Calculated properties

Task: estimate the r²SCAN result for TaNbBi2 (Pmm2) (+1% biaxial strain in the (010) plane).
Answer: frequency of the lowest Γ-point optical mode (negative values denote imaginary frequencies) 38.15 cm^-1

Task: estimate the PBEsol result for CdTlPSe (#160).
Answer: isotropic shear modulus μ (Hill approximation) 20.10 GPa, E_VRH 53.56 GPa, elastic constant C11 86.72 GPa, elastic constant C12 39.68 GPa, elastic constant C13 33.56 GPa and elastic constant C33 91.93 GPa

Q: What does SevenNet-l3i5 (machine-learned potential) give for YTeF (#129) (remark: doubtful: it relaxed to a cell whose proportions differ from the given one's by over 8%)?
A: The mean atomic volume is 23.9 Å³ per atom.

Q: What does PBEsol give for D022 TaAl3 (I4/mmm)?
A: The ab-plane ρ × λ is 56.70 10⁻¹⁶ Ω m² and the c-axis resistivity–mean free path product is 40.57 10⁻¹⁶ Ω m².

Q: What does PET-OMAD-S (machine-learned potential) give for Mo4Ir3Rh (#139)?
A: The mean atomic volume is 14.5 Å³ per atom.

Task: estimate the PET-OMAD-S (machine-learned potential) result for hcp sodium.
Answer: mean atomic volume 36.4 Å³ per atom
Experiment gives it a volume of 37.81 Å³/atom (5 K, diffraction).

Q: What does SevenNet-l3i5 (machine-learned potential) give for LaPtGa2Al (#44)?
A: The K_0 is 88 GPa.

Q: What does PET-OMat-S+D3(BJ) (machine-learned potential) give for MgCdZn2Se4 (P3m1)?
A: The elastic constant C44 is 16.38 GPa, the Poisson's ratio ν_H in the Hill approximation is 0.342, the longitudinal wave speed c_L in a polycrystal is 4.062 km s⁻¹, the aggregate shear-wave velocity V_S is 1.990 km s⁻¹ and the elastic Debye temperature θ_D is 227.7 K.

Q: What does LDA give for W3MoS3Se5 (#156) (ε_biax = -2% in the (0001) plane)?
A: The computed lowest direct band-gap energy E_dir is 1.165 eV.

Task: estimate the HSE06 result for Pt2NiAl3 (R3m) (-0.5% biaxial strain in the (11-20) plane).
Answer: computed band gap E_g 0.00 eV

Q: What does rigid-ion Morse (force field) give for cuprite cuprous oxide (under uniaxial strain of +0.75% in the [111] direction)?
A: The E_strained − E_unstrained is 0.124 meV atom⁻¹ and the uniaxial tensile stress (negative in compression) is 0.405 GPa.

Task: estimate the r2SCAN+D3(BJ) result for CaCdAsH (#186) (uniaxial [11-20] strain of +1.5%, laterally clamped).
Answer: total (electronic + ionic) dielectric constant 15.6

Task: estimate the SG4 result for Pb4Sn2SeSTe4 (#8).
Answer: mean atomic volume 30.0 Å³ per atom

Task: estimate the r²SCAN result for In2C3N6 (C2/m) (-1.5% uniaxial strain along [100]).
Answer: mean atomic volume 11.6 Å³ per atom

Q: What does PBEsol give for Y2Ag5PtP2 (#42)?
A: The K_0 is 105 GPa.

Q: What does r²SCAN give for GeSn5C2 (#25) (remark: without LO-TO splitting)?
A: The ω_max(Γ) is 648 cm^-1.